First-principles data

Ge2 Ni3 Pt1 Si2 in Pm
functional: PBEsol
mean atomic volume: 13 A^3/atom

1T-HfSe2 in P-3m1, -0.8% biaxial strain in the (0001) plane
functional: optB88-vdW
mean atomic volume: 25 A^3/atom

Pb3CdTe4 in R-3m
functional: PBEsol
mean atomic volume: 32 A^3/atom

In2 Mg1 O6 Sn1 in P-6m2
functional: MACE-MPA-0 (machine-learned potential)
mean atomic volume: 13 A^3/atom

PbBi2Te4 in I-4m2, at 1.5 GPa
functional: r2SCAN
mean atomic volume: 35 A^3/atom

Al2InGaO6 in R3
functional: MACE-MPA-0 (machine-learned potential)
mean atomic volume: 10 A^3/atom

Hf1 O4 Sn1 in P-42_1m, +1.5% uniaxial deformation along [110]
functional: r2SCAN
mean atomic volume: 12 A^3/atom

Fe3Pt6Ni2Ag in C2/m, -1.2% biaxial strain in the (010) plane
functional: SevenNet-0 (machine-learned potential)
mean atomic volume: 14 A^3/atom

Ga1 In2 Sb3 in P-3m1
functional: MACE-MPA-0 (machine-learned potential)
mean atomic volume: 27 A^3/atom

Mo3SnS8 in Imm2
functional: GFN1-xTB (tight binding)
remark: doubtful: it relaxed to a cell whose proportions differ from the given one's by over 8%
mean atomic volume: 18 A^3/atom

PdPtCu6 in Fm-3m
functional: PET-OMat-S (machine-learned potential)
mean atomic volume: 13 A^3/atom

Cu2 O4 Zn1 in I4_1/amd, (100)-plane biaxial strain: -1.5%
functional: MACE-MPA-0+D3(BJ) (machine-learned potential)
mean atomic volume: 11 A^3/atom

ordered SrZr0.5Ti0.5O3 in I4/m
functional: SevenNet-l3i5 (machine-learned potential)
mean atomic volume: 13 A^3/atom

Ba2LaCu3O7 in Pmmm, -1% biaxial strain in the (001) plane
functional: r2SCAN
mean atomic volume: 14 A^3/atom

Hf2 O16 Si4 Sn1 Zr1 in Immm, (001)-plane biaxial strain: -2.4%
functional: PBE
mean atomic volume: 10 A^3/atom

Cd2In3GaO8 in R-3m
functional: MACE-MPA-0 (machine-learned potential)
mean atomic volume: 14 A^3/atom

Hf2Ti3Mo3N8 in Pm, at 15 GPa
functional: PBE
mean atomic volume: 10 A^3/atom

Au1 O2 V1 in R-3m
functional: PBE
remark: doubtful
mean atomic volume: 15 A^3/atom

N4 Zr3 in I-43d
functional: PBE
mean atomic volume: 16 A^3/atom

PbBiO2Cl in Cmcm, -2% biaxial strain in the (100) plane
functional: PBEsol
mean atomic volume: 19 A^3/atom
lab value: unstrained PbBiO2Cl (Cmcm): volume = 19.49 Å³/atom (diffraction)

Sn2GeSi2 in R3m
functional: GFN1-xTB (tight binding)
mean atomic volume: 27 A^3/atom

Al1 Mg1 in R-3m
functional: PBE
mean atomic volume: 20 A^3/atom

SiO2 in P6222
functional: LAK
mean atomic volume: 14 A^3/atom
lab value: volume = 13.23 Å³/atom (diffraction)

ordered CdSe0.25Te0.75 in R-3m
functional: PBE
mean atomic volume: 28 A^3/atom